CaMnCl₆ (space group #5), free-standing 2D crystal, 1 ML by r²SCAN → E_vac − E_CBM 6.2 eV
HfCo₆Ge₄Si₂ (space group #149) by r²SCAN (remark: doubtful: the cells may differ in a second way, such as a distortion that only some of them made, so their differences needn't come from the stated change) → D(E) averaged from about 0.4 eV below to about 0.4 eV above EF 0.534 states/eV per atom
ZrNb₂Mo₂, thin film exposing the (001) face, thickness ≈ 9 Å, indices referred to the ordered cell by HSE06 → electron work function 4.6 eV
Cs2AgVS4 (space group Fddd), (010) surface, 10.5 Å film by PBEsol → E_vac − E_VBM 4.5 eV
CoNi₃ (space group #44) by r²SCAN → polycrystalline Poisson's ratio ν (Hill average) 0.324, longitudinal sound speed in the polycrystalline material 6.083 km/s, polycrystalline shear wave velocity 3.103 km/s, elastic-constant Debye temperature TD 471.8 K
body-centered cubic molybdenum by HSE06 → calculated band-gap energy 0.0 eV; vs lab value: band gap = 0 eV (a metal, no gap)
MgZn₂SeTe₂ (space group #156), neutral interstitial Zn, 24-atom supercell, referenced to the pure elements by HSE06 (remark: doubtful: it includes the strain energy of another functional's geometry) → formation energy 2.4 eV
Ca₂BiF (space group #14), (001) slab, 6.9 Å thick layer by HISS → E_vac − E_VBM 3.9 eV
Ta2Si (space group Pnma), (100) surface, 10.1 Å film by r²SCAN → D(E) averaged from about 0.2 eV below to about 0.2 eV above EF 0.580 states/eV per atom
Zr₂RuZn (space group #123), Os at the Ru position, 1 out of 8 by r²SCAN → substitutional energy 0.1 eV
BaMgAu2Ga (space group I-4m2), Cd substituting for Au, 1 in 10 by PBEsol → D(E) averaged from about 0.4 eV below to about 0.4 eV above EF 0.552 states/eV per atom
La₂Ni₃IrSn₄ (space group #115), neutral Sn-site vacancy (site 1 of 3), 30-atom supercell, referenced to the pure elements by PBEsol → formation energy 2.6 eV
Au₄Al (space group #198), (001) slab, 3.5 Å thick layer by HSE06 → calculated band-gap energy 0.0 eV; vs lab value: bulk Au4Al (P213): band gap = 0 eV (a metal, no gap)
CuGePS (space group #160) by SevenNet-l3i5 (machine-learned potential) (remark: without LO-TO splitting) → maximum zone-center phonon frequency (no LO-TO splitting) 351 cm^-1
MnSiGe (space group #42) by MS0 → D(E) averaged from about 0.4 eV below to about 0.4 eV above EF 0.186 states/eV per atom, spin polarization near the Fermi level 85.17 %, maximum atom-resolved spin moment 1.084 μB
HgGa₂S₂Se₂ (space group #1), neutral Hg-site vacancy, 35-atom supercell, referenced to the pure elements by MACE-MPA-0 (machine-learned potential) → formation energy 1.9 eV
Ba4Sr3Ca2 (space group C2/m), (010) surface, 6.7 Å film by HSE06 → electron work function 2.4 eV
ZnInNO (space group Pca21) by MACE-MPA-0 (machine-learned potential) → formation energy per atom -0.7 eV atom⁻¹
Au₄In₃SbO₈ (space group #166) by SevenNet-0 (machine-learned potential) → V/N 16 Å^3/atom
SrMgSc₂Au₄ (space group #166), Ti at the Sc position, 1 out of 8 by r2SCAN+SOC (remark: doubtful: it includes the strain energy of another functional's geometry) → substitutional energy 1.1 eV
Ti₄SnC₂P (space group #187), W at the Ti position (site 2 of 2), 1 out of 16 by HSE06 → D(E) averaged from about 0.4 eV below to about 0.4 eV above EF 0.267 states/eV per atom
La₃Pt₂In₃ (space group #189) by r2SCAN+SOC → calculated band-gap energy 0.0 eV
PtNi₂B (space group #63) by PBEsol → D(E) averaged from about 0.2 eV below to about 0.2 eV above EF 0.569 states/eV per atom, Hill shear modulus 67.43 GPa, polycrystalline Young's modulus (Hill) 185.9 GPa, polycrystalline Poisson's ratio ν (Hill average) 0.378, longitudinal sound speed in the polycrystalline material 5.149 km/s, polycrystalline shear wave velocity 2.279 km/s
TaNbMo2 (space group Cmm2), (010) surface, 4.6 Å film by r²SCAN → mean NN distance 2.612 angstrom, film thickness measured between the outermost atomic centers 2.404 angstrom, shortest interatomic contact 2.488 angstrom